Computed values

BaCo₂Sb₂ (#139)
functional: r2SCAN+rVV10
formation energy: -0.37 eV per atom

sodium oxalate (#14)
functional: DFT-HSE06
volume: 12.0 Å³ per atom
measured: volume 11.92 Å³/atom (295 K, diffraction)

RbSc(SeO₄)₂ (#147)
functional: DFT-HSE06
computed band gap: 6.27 eV

Ti₈P₁₅ (#6)
functional: DFT-r2SCAN
net magnetic moment: 0.00 μB per atom

Ge₂As₂Te₅ (#164)
functional: r2SCAN with spin-orbit coupling
inversion energy by r2SCAN (negative if inverted): 0.21 eV

iron oxyfluoride (#187)
functional: r2SCAN+U
net magnetic moment: 0.00 μB per atom

ordered U₃Ni₃Sb₂.₅As₁.₅ (#146)
functional: r2SCAN+rVV10
formation energy: -0.69 eV per atom

HfTiO4 (C2/m)
functional: DFT-r2SCAN
net magnetic moment: 0.00 μB per atom

Ti3Nb5 (Im-3m)
functional: DFT-PBE
bulk modulus: 144 GPa

Pd6HgAl (P4/mmm)
functional: DFT-r2SCAN
formation energy: -0.36 eV per atom

NiPuCl₆ (#148)
functional: r2SCAN+U
bulk modulus: 26 GPa

ScCrFeSi₂ (#67)
functional: DFT-r2SCAN
formation energy: -0.46 eV per atom

ferric oxide (#12)
functional: r2SCAN+U+rVV10
computed band gap: 2.24 eV
measured: Fe2O3 (α, corundum type, R-3c): band gap 2.1 eV

La₂CuAu₂Al₅ (#72)
functional: DFT-r2SCAN
net magnetic moment: 0.00 μB per atom

Li₂CuSiO₄ (#121)
functional: DFT-r2SCAN
net magnetic moment: 0.00 μB per atom

sodium lutetium fluoride (#143)
functional: DFT-r2SCAN
volume: 11.6 Å³ per atom

Li2WO4·H2O (P21)
functional: an optimally tuned hybrid (PBE-based, with a spin-orbit correction)
computed excess of the least direct gap over the band gap, by the optimally tuned hybrid: 0.07 eV

lithium aluminate (#122)
functional: PBEsol, quasi-harmonic to first order
mean linear thermal expansion at 300 K by PBEsol: 10.2 10⁻⁶/K
mean Grüneisen parameter at 300 K by PBEsol: 1.02
thermal expansion along a at 300 K by PBEsol: 18.3 10⁻⁶/K
thermal expansion along b at 300 K by PBEsol: 18.3 10⁻⁶/K
thermal expansion along c at 300 K by PBEsol: -5.9 10⁻⁶/K
measured: LiAlO2 (phase not stated): linear thermal expansion coefficient 12 10⁻⁶/K; LiAlO2 (γ, P41212): linear thermal expansion coefficient 15 10⁻⁶/K (single crystal, along c)

sodium tellurite (#173)
functional: DFT-r2SCAN
volume: 14.7 Å³ per atom
measured: Na2TeO3 (P21/c): volume 14.67 Å³/atom (diffraction)

Cu₃Ni₂SbO₆ (#12), double counting: following, kelvin: 600
functional: PBEsol+DMFT at 600 K
magnetic ions' share of the states at the poorer edge of the gap by DMFT, taken as 0 if there is no gap or a wide band sets it: 0.0 %

Cs2NaMnF6 (C2/m)
functional: r2SCAN+U
remark: the magnetic order is undecided
net magnetic moment: 0.40 μB per atom

rutile NiF2 (P42/mnm)
functional: r2SCAN+U
largest atomic moment: 1.75 μB
magnetisation: 0.00 T
lead of parallel spins over the best other order: -20 meV per magnetic atom
measured: ordered moment 2 μB (tetragonal, for Ni, 23 K)

zinc-blende MgSe (F-43m), gap: G0W0, wavelength: 589, thickness: 500
functional: r2SCAN+rVV10 with independent particles and G0W0's gap, where absorption reaches 1 per μm
photon energy at which absorption reaches 1 per μm: 4.64 eV

Lu₇Ru₂Te₂ (#44)
functional: DFT-r2SCAN
density: 10.24 g/cm³
energy above competing phases: -34 meV/atom
cohesive energy: 5.08 eV/atom
states at Fermi level: 0.47 per eV per atom